Computed values

With r2SCAN meta-GGA, we obtain for Co2 Mn1 (Cmmm) a largest atom-resolved magnetic moment of 3.31 Bohr magnetons, a saturation magnetization of 2.30 T, a magnitude of the spin polarization at the Fermi level of 23 % and an energy change from FM to the most stable non-FM ordering of 99 meV per magnetic atom.
With HSE06 hybrid DFT, we obtain for F3 P1 Sr3 (Pm-3m) a theoretical energy gap of 2.6 eV.
Calculations on Cd1 Cl2 Cu3 H6 O6 (R-3m) with r²SCAN+rVV10 yield a largest atom-resolved magnetic moment of 0.68 Bohr magnetons, a saturation magnetization of 0.00 T and an energy change from FM to the most stable non-FM ordering of -29 meV per magnetic atom.
Calculations on Rb2 Sc2 Se5 Sn1 (P2₁/m) with r²SCAN+rVV10 yield an atomic volume of 31 Å³/atom.
With r²SCAN+rVV10, we obtain for K4 P2 Pd1 S8 (P-1) a density of 2.54 g/cc, a decomposition energy (negative if stable) of -18 meV/atom and an atomisation energy per atom of 3.65 eV atom⁻¹.
With DFT (PBE), we obtain for Au1 Cd1 Tb1 (P-62m) a B0 of 79 GPa.
With r2SCAN meta-GGA, we obtain for Sr2Rh3Ga (P63/mmc) a formation energy per atom of -0.4 eV atom⁻¹.
With PBE+U, of the electrons alone, we obtain for F6 V1 Zr1 (Fm-3m) a refr. index of 1.553 and an optical birefringence of 0.000.
Calculations on CeOF2 (Pnma) with r2SCAN meta-GGA yield a decomposition energy (negative if stable) of 36 meV/atom.
With r2SCAN meta-GGA, we obtain for B6 Be1 Cr2 (P6/mmm) a formation energy per atom of -0.2 eV atom⁻¹.
Calculations on cobalt dioxide (CoO₂) (P-4m2) with r²SCAN+U yield a density of 2.25 g/cc and a decomposition energy (negative if stable) of 504 meV/atom.
With r2SCAN meta-GGA, we obtain for Ba1 Cu1 Se2 (Cmce) an atomic volume of 25 Å³/atom.
With DFT (PBE), we obtain for PdPt3 (I4/mmm) a density of 18.51 g/cc, a decomposition energy (negative if stable) of -3 meV/atom, an atomisation energy per atom of 5.10 eV atom⁻¹ and a DOS at the Fermi level of 2.17 per eV per atom.
With r2SCAN meta-GGA, we obtain for Hf2 Lu1 O8 Ta1 (I-42m) a density of 10.18 g/cc, a decomposition energy (negative if stable) of 51 meV/atom and an atomisation energy per atom of 7.59 eV atom⁻¹.
With r2SCAN meta-GGA, we obtain for CoSiN2 (Pna21) a magnetic moment of 0.0 Bohr magnetons per atom.
With r²SCAN+rVV10, we obtain for K2 P2 Pd1 (Cmcm) an atomic volume of 26 Å³/atom. In experiments on it, the volume is 26.05 Å³/atom (diffraction).
Calculations on NbBr4 (C2/m) with HSE06+D3 yield an atomic volume of 28 Å³/atom. Experiment gives it a volume of 28.93 Å³/atom (298 K, diffraction).
Calculations on FePd2Au (P4/mmm) with r2SCAN meta-GGA yield an εd of occupied Au states of -4.79 eV.
With r²SCAN+rVV10, we obtain for (H3O)NaH3IO6 (R3) a formation energy per atom of -0.9 eV atom⁻¹.
With HSE06 hybrid DFT, we obtain for Cd1 Ga1 In1 Te4 (I-4) a theoretical energy gap of 1.8 eV.
Calculations on AlO(OH) (Pmn21) with PBE0 yield a theoretical energy gap of 8.6 eV.
Calculations on manganese fluorosilicate (MnSiF₆) (P-31c) with r²SCAN+U yield a density of 3.60 g/cc and a decomposition energy (negative if stable) of 8 meV/atom.
With DFT (PBE), we obtain for Nb5 Ti3 (Im-3m) a density of 7.15 g/cc, a decomposition energy (negative if stable) of 51 meV/atom, an atomisation energy per atom of 6.30 eV atom⁻¹ and a DOS at the Fermi level of 1.87 per eV per atom.
Calculations on Au2 Ca1 (Fddd) (treated as non-magnetic) with r2SCAN meta-GGA yield an atomic volume of 21 Å³/atom. Experiment gives Au2 Ca1 (Imma) a volume of 21.88 Å³/atom (diffraction).